First-principles data

We ran DFT-PBEsol on the neutral point defect v(Al) (site 3 of 4) in Ag2 Al9 Cu1 (P4/mmm) (24-atom supercell, elemental reference states) and found that its formation energy is 0.49 eV.

We ran DFT-PBEsol on a (010)-oriented Al1 N3 Sc2 surface (Immm) (8.9 Å thick) and found that its valence band maximum below the vacuum level is 3.91 eV.

When the point defect As(S) in Li3 Nb1 S4 (P-43m) (doped with 6.25% arsenic) is calculated with rSCAN, the net spin magnetization integrated over the cell is 1 Bohr magnetons and the maximum atom-resolved spin moment is 0.263 Bohr magnetons.

We ran DFT-PBE on Cd substituting for In (site 3 of 3) in In3GaAs4 (R3m) (1 in 12) and found that its lattice parameter a is 4.284 angstrom, its c-axis lattice parameter is 42.27 angstrom, its average of the 4 shortest interatomic distances from the doping site is 2.634 angstrom and its atomic volume change ΔΩ/Ω_0 is -0.273 %.

We ran HSE06@PBE on the (110) surface of chalcopyrite AgAlSe2 (I-42d) (10.4 Å film) and found that its CBM depth below vacuum is 3.85 eV.

We ran DFT-HSE06 on a (001)-oriented O4 Ti1 Zr1 surface (P2/c) (7.6 Å thick) and found that its calculated smallest valence-to-conduction band gap at the same k-point is 4.039 eV. Measurements on bulk O4 Ti1 Zr1 (alloy, Pbcn) find a band gap of 3.65 eV (diffuse reflectance at room temperature).

When a (11-20)-oriented Al1 Zr1 surface (P-6m2) (6.1 Å thick) is calculated with vdW-DF, the work function Φ is 2.81 eV.

We ran r2SCAN+D3(BJ) on a sheet of α-PtO2 (P-3m1) (1 layer) and found that its valence band maximum below the vacuum level is 7.33 eV.

We ran DFT-PBEsol on a (111)-oriented Ag surface (21.1 Å thick) and found that its D(E) averaged from about 0.2 eV below to about 0.2 eV above E_F is 0.285 states/eV per atom.

We ran DFT-PBE on a (100)-oriented In1 Ni2 Sc2 surface (P4/mbm) (3.5 Å thick) (remark: doubtful) and found that its D(E) averaged from about 0.2 eV below to about 0.2 eV above E_F is 0.780 states/eV per atom.

We ran DFT-PBEsol on the (001) surface of KSbO2 (C2/c) (4.6 Å film) and found that its CBM depth below vacuum is 2.28 eV.

We ran DFT-PBE on a (100) thin film of Ga2 Ta3 (≈10 Å thick, Ga → B substitution at the outermost Ga sites) and found that its work function Φ is 3.81 eV.